* In2Ga4PAs5 (space group No. 8): r²SCAN theoretical widest gap in the density of states around E_F 0.695 eV, theoretical energy separation between the highest filled and lowest empty states 0.695 eV
* hexagonal gadolinium indate: DD-RSH-CAM theoretical widest gap in the density of states around E_F 4.412 eV, theoretical energy separation between the highest filled and lowest empty states 4.412 eV, largest local magnetic moment (spin contribution) 6.991 μ_B
* delafossite LaCuO2 (space group No. 166): DSH theoretical widest gap in the density of states around E_F 4.721 eV, theoretical energy separation between the highest filled and lowest empty states 4.721 eV
* zinc molybdate (space group No. 14): MGGAC theoretical widest gap in the density of states around E_F 4.742 eV, theoretical energy separation between the highest filled and lowest empty states 4.742 eV [observed: ZnMoO4 (wolframite, P2/c): band gap 3.22 eV]
* GaAl7As4Sb4 (space group No. 160): HISS theoretical widest gap in the density of states around E_F 1.391 eV, theoretical energy separation between the highest filled and lowest empty states 1.391 eV
* Ga2Al5N7 (space group Imm2), C substituting for N (site 2 of 4), 2.86% C: TASK theoretical widest gap in the density of states around E_F 3.159 eV, theoretical energy separation between the highest filled and lowest empty states 0.853 eV
* zinc metasilicate (space group No. 72), Be incorporated on the Si sublattice, 1 in 8: DD-RSH-CAM (remark: doubtful) theoretical widest gap in the density of states around E_F 3.083 eV
* strontium bismuth oxide (SrBi2O6) (space group No. 162), Co incorporated on the Bi sublattice, 1 in 6: GW (G₀W₀@r2SCAN) theoretical widest gap in the density of states around E_F 1.578 eV, theoretical energy separation between the highest filled and lowest empty states 1.578 eV [observed: undoped SrBi2O6 (P-31m): optical gap 2.0 eV (diffuse reflectance)]
* RbK5P2 (space group P3m1): r2SCANh theoretical widest gap in the density of states around E_F 0.919 eV, theoretical energy separation between the highest filled and lowest empty states 0.919 eV
* ZrSn4S2Se8 (space group No. 156): HSE06+D3(BJ) theoretical widest gap in the density of states around E_F 1.242 eV, theoretical energy separation between the highest filled and lowest empty states 1.242 eV
* tungsten diselenide, Sc incorporated on the W sublattice in a sheet, 25% Sc: DFT-LDA theoretical widest gap in the density of states around E_F 0.876 eV, theoretical energy separation between the highest filled and lowest empty states 0.000 eV
* mercury zinc selenide (HgZn5Se6) (space group No. 1), neutral antisite Hg on the Zn sublattice (site 1 of 5), 24-atom cell: vdW-DF2 theoretical widest gap in the density of states around E_F 0.387 eV, theoretical energy separation between the highest filled and lowest empty states 0.387 eV
* yttrium scandium indium nitride (YSc2In3N6) (space group No. 123): DD-PBE0 theoretical widest gap in the density of states around E_F 1.112 eV, theoretical energy separation between the highest filled and lowest empty states 1.112 eV
* scandium copper hafnium sulfide (ScCuHfS4) (space group No. 74), As incorporated on the S sublattice (next to 1 Cu, 1 Hf and 2 Sc), 1 in 16: HSE theoretical widest gap in the density of states around E_F 0.490 eV, theoretical energy separation between the highest filled and lowest empty states 0.000 eV
* yttrium molybdenum nitride (YMoN3) (space group No. 15), Ta incorporated on the Mo sublattice, 1 in 8: HSE theoretical widest gap in the density of states around E_F 1.762 eV, theoretical energy separation between the highest filled and lowest empty states 1.144 eV, cell spin magnetic moment 1 μ_B, largest local magnetic moment (spin contribution) 0.602 μ_B
* beryllium diphosphide (space group No. 92), Mg incorporated on the Be sublattice, 1 in 16: DD-RSH-CAM theoretical widest gap in the density of states around E_F 1.860 eV, theoretical energy separation between the highest filled and lowest empty states 1.860 eV
* Tl6SI4 (space group No. 128), neutral I vacancy, 44-atom cell: HSE (remark: doubtful: a missing or small moment may come from starting with too little spin, or none) theoretical widest gap in the density of states around E_F 1.945 eV, theoretical energy separation between the highest filled and lowest empty states 0.000 eV [observed: undoped Tl6SI4 (P4/mnc): band gap 2.04 eV (direct)]
* GaAl5As3Sb3 (space group Pmm2), Si substituting for Sb (site 1 of 3), 1 in 6: DFT-LDA theoretical widest gap in the density of states around E_F 0.595 eV, theoretical energy separation between the highest filled and lowest empty states 0.000 eV
* cadmium zinc sulfide (Cd5ZnS6) (space group No. 6), neutral S vacancy (site 2 of 6), 24-atom cell: DFT-LDA theoretical widest gap in the density of states around E_F 1.381 eV, theoretical energy separation between the highest filled and lowest empty states 1.381 eV
* strontium calcium molybdenum nitride (Sr2CaMoN4) (space group No. 31): GGA-PBEsol theoretical widest gap in the density of states around E_F 2.139 eV, theoretical energy separation between the highest filled and lowest empty states 2.139 eV
* TiGeSi2O8 (space group Pm), Ga substituting for Ge, 1 in 4: GGA-PBEsol theoretical widest gap in the density of states around E_F 1.492 eV, theoretical energy separation between the highest filled and lowest empty states 0.000 eV
* MgZn7S7Se (space group No. 156): HSE theoretical widest gap in the density of states around E_F 2.811 eV, theoretical energy separation between the highest filled and lowest empty states 2.811 eV
* strontium tin fluoride (SrSnF6) (space group No. 225), Pb incorporated on the Sn sublattice, 1 in 4: WC theoretical widest gap in the density of states around E_F 3.705 eV, theoretical energy separation between the highest filled and lowest empty states 3.705 eV
* indium gallium antimonide (InGa5Sb6) (space group No. 3): HSE theoretical widest gap in the density of states around E_F 0.581 eV, theoretical energy separation between the highest filled and lowest empty states 0.581 eV
* scandium iodide, freestanding sheet: N12-SX theoretical widest gap in the density of states around E_F 3.267 eV, theoretical energy separation between the highest filled and lowest empty states 3.267 eV
* silver mercury indium telluride (AgHg2InTe4) (space group No. 121), Al incorporated on the Hg sublattice, 1 in 8: HSE theoretical widest gap in the density of states around E_F 0.511 eV, theoretical energy separation between the highest filled and lowest empty states 0.000 eV
* CsRb4F5 (space group C2/m), neutral Cs-on-Rb antisite (site 2 of 2), 30-atom cell: r2SCAN+D3(BJ) theoretical widest gap in the density of states around E_F 6.377 eV, theoretical energy separation between the highest filled and lowest empty states 6.377 eV
* silver(III) oxide (space group No. 43): B3LYP theoretical widest gap in the density of states around E_F 2.184 eV, theoretical energy separation between the highest filled and lowest empty states 2.184 eV
* germanium telluride, Se incorporated on the Te sublattice in a sheet, 25% Se: HISS+SOC theoretical widest gap in the density of states around E_F 2.430 eV, theoretical energy separation between the highest filled and lowest empty states 2.430 eV
* barium bismuth niobium oxide (Ba2BiNbO6) (space group No. 146): HSE theoretical widest gap in the density of states around E_F 3.985 eV, theoretical energy separation between the highest filled and lowest empty states 3.985 eV [observed: Ba2BiNbO6 (double perovskite, R-3): band gap 2.8 eV (film, 300 K, UV-vis-NIR absorption)]
* Na4Ag2PSb (space group Amm2), neutral Sb vacancy, 32-atom cell: DFT-LDA theoretical widest gap in the density of states around E_F 0.509 eV, theoretical energy separation between the highest filled and lowest empty states 0.000 eV
* CaP2O4H4 (space group No. 15), N incorporated on the O sublattice (2-fold site), 1 in 16: HSE06+D3(BJ) theoretical widest gap in the density of states around E_F 3.378 eV, theoretical energy separation between the highest filled and lowest empty states 2.897 eV, cell spin magnetic moment 1 μ_B, largest local magnetic moment (spin contribution) 0.550 μ_B